SrSb2 (P21/m), (011) surface by r²SCAN+rVV10 (remark: perhaps lowered by a distortion) => surface formation energy 0.6 J/m2
(112)-oriented Ni4Be3Ge surface (P4/mmm, No. 123) by DFT (r2SCAN) => r2SCAN molecular adsorption energy of NH3 -0.91 eV
MgHf2O5 (Cmcm, No. 63) by DFT (r2SCAN) => net magnetic moment μ 0.0 Bohr magnetons per atom
Rh2Sn3 (P63/mmc) by DFT (r2SCAN) => net magnetic moment μ 0.0 Bohr magnetons per atom
Ba3(AsO4)2 (R-3m), (01-15) surface by DFT (r2SCAN) => surface formation energy 0.7 J/m2
Sc5W2C7 (C2/m), (111) surface by r²SCAN+rVV10 => surface formation energy 1.8 J/m2
4H-Ge (P63/mmc) by hybrid DFT (HSE06) => Nv*K* for holes (HSE06) 0.8, smallest principal hole effective mass (HSE06) 0.25 m0, largest principal hole effective mass (HSE06) 0.55 m0, minimum same-k energy spacing between the topmost valence band and the next near the valence band maximum in HSE06 0.07 eV, assured Nv*K* for holes (HSE06) 0.8, assured DOS mass md* for holes from HSE06 0.25 m0
ScTe2 (Pnma, No. 62) by r²SCAN+rVV10 => bulk elastic modulus 40 GPa
TaNb2Ru3 (Pmma, No. 51) by DFT (r2SCAN) => shear modulus 92 GPa, E-modulus 245 GPa
SrCu2O4 (I41/a, No. 88) by DFT (r2SCAN) => ΔHf -1.5 eV/atom
TaNbS4 (Pm) by r²SCAN+D4 => energy per unit area required to peel a layer from the bulk 17.4 meV Å⁻², exfoliation energy E_exf (dispersion term omitted) 4.79 meV Å⁻²
Hf3AuN (Pm-3m, No. 221) by DFT (r2SCAN) => net magnetic moment μ 0.0 Bohr magnetons per atom
Hf3AsN (Cmcm, No. 63) by hybrid DFT (HSE06) => computed bandgap energy 0.0 eV
(111)-oriented La5Te3 surface (Pnma, No. 62) by DFT (r2SCAN) => surface formation energy 0.6 J/m2
(001)-oriented Ba4Mg surface (I4/mmm, No. 139) by DFT (r2SCAN) => r2SCAN molecular adsorption energy of NH3 -0.53 eV
Ba2SrWO6 (R-3, No. 148) by a hybrid's calculation of manganese's light (HSE06 ΔSCF on r²SCAN+U's structure, scaled to measurement) => Mn²⁺ emission energy 2.065 eV
Ba24MnVW6O48 (Fm-3m), no spin by hybrid DFT (HSE06) => computed bandgap energy 1.2 eV
Bi4Ge3O12 (I-43d) by an optimally tuned hybrid (PBE-based) => tuned short-range exact-exchange mixing parameter 24.5 %, spread Ω of the Wannier function used in the optimal tuning 1.01 Å²
Pt5P2 (C2/c), (100) surface by RPBE => RPBE ΔE_ads(*O) 0.34 eV, RPBE ΔE_ads(*C) 2.96 eV, RPBE adsorption energy difference E_ads(C) − E_ads(O) 2.62 eV
Ba3SnO4 (P21/c), (021) surface by DFT (r2SCAN) => E_vac − E_VBM 2.8 eV
AgInTeSe (I212121, No. 24) by DFT (r2SCAN) => ΔHf -0.4 eV/atom
Ag2MgSnS4 (P-42m) by DFT (r2SCAN) => average volume per atom 24 Å^3/atom
LiBaN (P42/mmc, No. 131) by DFT (r2SCAN) => ΔHf -0.5 eV/atom
Cu(NH3)2(C2N3)2 (P21/c) by r²SCAN+rVV10 => calculated density 1.86 g/cm^3, formation energy ΔEcp relative to the most competing phases 222 meV per atom, E_coh per atom 4.56 eV/atom